Simulation summary

[HISS] C2N2S4 (P2_1/c): calculated band gap = 4.51 eV
[r²SCAN] SrCa3Au4 (P3m1): calculated band gap = 0.00 eV
[HSE] Co-Au-Cu-Sn compound CoAu2CuSn4 (P3m1): calculated band gap = 0.00 eV
[M06-SX] cobalt aluminum germanide CoAl6Ge2 (P-6): calculated band gap = 0.00 eV
[HISS+SOC] ordered Rb0.5Li0.5AgSe (C2/m): calculated band gap = 3.16 eV
[optPBE-vdW] HgTe (P63/mmc), at 0.5 GPa: calculated band gap = 0.00 eV; vs measured: HgTe (F-43m) at ambient pressure: band gap 0 eV (a semimetal, at an unstated temperature)
[optB86b-vdW] epsilon-InSe: calculated band gap = 0.31 eV; vs measured: band gap 1.31 eV (4 K, near-band-edge photoluminescence peak)
[r²SCAN+rVV10] potassium manganese chloride KMnCl3 (Pm-3m), -3% biaxial strain in the (111) plane: calculated band gap = 3.61 eV